{"formula": "SrCaSn2O6", "sg": "Pmma", "case": "Pmma order with 33% unlike pairs", "xc": "LDA", "heat of formation [eV/atom]": -2.63}
{"formula": "ordered Si0.375Ge0.625", "sg": "P3m1", "xc": "SCAN", "remark": "doubtful: it includes the strain energy of another functional's geometry", "heat of formation [eV/atom]": 0.03}
{"formula": "TaNb2AsP2", "sg": "Cm", "xc": "PBE", "heat of formation [eV/atom]": -0.88}
{"formula": "CsSnI2Br", "sg": "Imma", "case": "C2/m order", "xc": "r2SCAN", "heat of formation [eV/atom]": -1.28}
{"formula": "SnGeSi4", "sg": "Cm", "xc": "r2SCAN", "heat of formation [eV/atom]": 0.18}
{"formula": "CuAl2O4", "sg": "Fd-3m", "xc": "PBEsol", "remark": "not the ground state", "heat of formation [eV/atom]": -2.36, "experiment": "formation enthalpy = -1823 kJ/mol (298 K)"}
{"formula": "BaGe2P2", "sg": "I4/mmm", "xc": "PBEsol", "heat of formation [eV/atom]": -0.35}
{"formula": "ordered In0.5Ga0.5Se", "sg": "P-3m1", "xc": "PET-OMAD-S+D3(BJ) (machine-learned potential)", "heat of formation [eV/atom]": -0.45}
{"formula": "ScCuCr2S4", "sg": "P4/mmm", "xc": "PBEsol", "remark": "doubtful: it includes the strain energy of another functional's geometry", "heat of formation [eV/atom]": -0.67}
{"formula": "NbMnB4", "sg": "Pmmm", "xc": "LDA", "remark": "doubtful: it includes the strain energy of another functional's geometry", "heat of formation [eV/atom]": -0.45}
{"formula": "Ta4RuS8", "sg": "P-3m1", "xc": "LDA", "remark": "doubtful: it includes the strain energy of another functional's geometry", "heat of formation [eV/atom]": -1.11}
{"formula": "ScGa2BAs4", "sg": "Pm", "xc": "PBE", "heat of formation [eV/atom]": -0.18}
{"formula": "MgNiO2", "sg": "R-3m", "xc": "PBEsol", "heat of formation [eV/atom]": -1.72}
{"formula": "SnTiO4", "sg": "F-43m", "xc": "MACE-MPA-0 (machine-learned potential)", "heat of formation [eV/atom]": -2.31}
{"formula": "Zr3TiN2", "sg": "Imma", "case": "Ima2 order", "xc": "LDA", "heat of formation [eV/atom]": -1.67}
{"formula": "Al6N5As", "sg": "P3m1", "xc": "PET-OMat-S (machine-learned potential)", "heat of formation [eV/atom]": -1.12}
{"formula": "CoAl", "sg": "R-3m", "xc": "WC", "heat of formation [eV/atom]": -0.24, "experiment": "CoAl (Pm-3m): formation enthalpy = -108 kJ/mol"}
{"formula": "Ga2NP", "sg": "R3m", "xc": "PBEsol", "heat of formation [eV/atom]": -0.24}
{"formula": "CdAl2SiO6", "sg": "P-6m2", "xc": "PBEsol", "heat of formation [eV/atom]": -2.02}
{"formula": "MgAgCu", "sg": "Imma", "xc": "PW91", "remark": "doubtful: it includes the strain energy of another functional's geometry", "heat of formation [eV/atom]": -0.09}
{"formula": "Ga2MoO6", "sg": "P4_2/mnm", "xc": "WC", "heat of formation [eV/atom]": -1.87}
{"formula": "MoGa4", "sg": "Immm", "xc": "PBEsol", "heat of formation [eV/atom]": 0.06}
{"formula": "ordered Si1.5Ge0.5C", "sg": "P3m1", "xc": "PBE+SOC", "heat of formation [eV/atom]": 0.20}
{"formula": "Cu6AlSn", "sg": "Pmm2", "xc": "PBEsol", "heat of formation [eV/atom]": -0.10}
{"formula": "BaAu5", "sg": "P6/mmm", "xc": "revPBE", "remark": "doubtful: it includes the strain energy of another functional's geometry", "heat of formation [eV/atom]": -0.44}
{"formula": "LaAg2Al3", "sg": "P6/mmm", "xc": "MACE-MPA-0 (machine-learned potential)", "heat of formation [eV/atom]": -0.38}
{"formula": "ZnS", "sg": "P6_3/mmc", "case": "started as NiAs type", "xc": "PET-MAD-S 1.6+D3(BJ) (machine-learned potential)", "heat of formation [eV/atom]": -0.76, "experiment": "ZnS (sphalerite, F-43m): formation enthalpy = -1.068 eV/atom (298 K)"}
{"formula": "zinc blende GaSb", "sg": "F-43m", "xc": "r2SCAN", "remark": "doubtful: it includes the strain energy of another functional's geometry", "heat of formation [eV/atom]": -0.23, "experiment": "formation enthalpy = -41.9 kJ/mol"}
{"formula": "NiPd", "sg": "R-3m", "xc": "LDA", "remark": "doubtful: the k-mesh, or the interpolation on it, may be too coarse", "heat of formation [eV/atom]": 0.09}
{"formula": "V6Pd7Ga16", "sg": "Fm-3m", "xc": "PBE", "heat of formation [eV/atom]": -0.30}
{"formula": "ordered Nb0.5Ta0.5C", "sg": "P-6m2", "xc": "PBEsol+SOC", "remark": "doubtful: it includes the strain energy of another functional's geometry", "heat of formation [eV/atom]": -0.42}
{"formula": "HfSiCSn", "sg": "P3m1", "xc": "r2SCAN", "remark": "doubtful: it includes the strain energy of another functional's geometry", "heat of formation [eV/atom]": 0.37}